DFT results

At the DFT-PBEsol level, monoclinic SnLi2MgSe3Te [Cm] (remark: without LO-TO splitting) shows a maximum zone-center phonon frequency (no LO-TO splitting) of 354 cm-1.
At the PET-OMat-S (machine-learned potential) level, D022 Ni3Ta [I4/mmm] ((001)-plane biaxial strain: -1.2%) (remark: without LO-TO splitting) shows a maximum zone-center phonon frequency (no LO-TO splitting) of 251 cm-1.
When unstrained Li2O (antifluorite, Fm-3m) is measured, the highest zone-centre phonon is 520 cm⁻¹ (powder, Raman spectroscopy). At the DFT-r2SCAN level, orthorhombic Li2O [Pnma] (+1% uniaxial strain parallel to [010]) (remark: without LO-TO splitting) shows a maximum zone-center phonon frequency (no LO-TO splitting) of 682 cm-1.
At the MACE-MPA-0 (machine-learned potential) level, L12 GaFe3 (remark: without LO-TO splitting) shows a maximum zone-center phonon frequency (no LO-TO splitting) of 224 cm-1.
At the PET-OMAD-S (machine-learned potential) level, tetragonal AuTa4 [I4/m] (remark: without LO-TO splitting) shows a maximum zone-center phonon frequency (no LO-TO splitting) of 166 cm-1.
As measured, BAs (zinc blende, F-43m) at ambient pressure has a highest zone-centre phonon of 698 cm⁻¹ (single crystal, 294 K, Raman spectroscopy). According to DFT-r2SCAN, w-BAs (external pressure of 12 GPa) (remark: without LO-TO splitting) has a maximum zone-center phonon frequency (no LO-TO splitting) of 774 cm-1.
At the PET-MAD-S 1.6 (machine-learned potential) level, HgCdSTe [R3m] (remark: without LO-TO splitting) shows a maximum zone-center phonon frequency (no LO-TO splitting) of 250 cm-1.
According to DFT-r2SCAN, BaIrF6 [R-3m] (remark: without LO-TO splitting) has a maximum zone-center phonon frequency (no LO-TO splitting) of 623 cm-1.
According to DFT-PBEsol, In4S4TeSe [C2/m] (remark: without LO-TO splitting) has a maximum zone-center phonon frequency (no LO-TO splitting) of 302 cm-1.
At the PET-OMat-S (machine-learned potential) level, L21 Co2TiGe ((110)-plane biaxial strain: -1%) (remark: without LO-TO splitting) shows a maximum zone-center phonon frequency (no LO-TO splitting) of 261 cm-1.
According to DFT-r2SCAN, orthorhombic Ba2GeO4 [Ama2] (lattice fixed to that of Sr2GeO4) (remark: without LO-TO splitting) has a maximum zone-center phonon frequency (no LO-TO splitting) of 799 cm-1.
According to PET-OMat-S (machine-learned potential), orthorhombic AlCo3W2 [Cmmm] (-3.6% (001) biaxial strain, out-of-plane dimension fixed) (remark: without LO-TO splitting) has a maximum zone-center phonon frequency (no LO-TO splitting) of 481 cm-1.
At the DFT-PBEsol level, rhombohedral K5H4F [R-3m] (applied [0001]–[11-20] shear of +1.2%) (remark: without LO-TO splitting) shows a maximum zone-center phonon frequency (no LO-TO splitting) of 788 cm-1.
According to DFT-r2SCAN, monoclinic InNaK2I4 [P2/m] (+0.75% uniaxial strain parallel to [010]) (remark: without LO-TO splitting) has a maximum zone-center phonon frequency (no LO-TO splitting) of 131 cm-1.
According to DFT-PBEsol, orthorhombic Al4CuPtRu2 [C222] (remark: without LO-TO splitting) has a maximum zone-center phonon frequency (no LO-TO splitting) of 459 cm-1.
At the DFT-HSE06 level, PdTe2 [P-3m1] (-2.25% uniaxial strain along [0001], other dimensions held) (remark: without LO-TO splitting) shows a maximum zone-center phonon frequency (no LO-TO splitting) of 190 cm-1.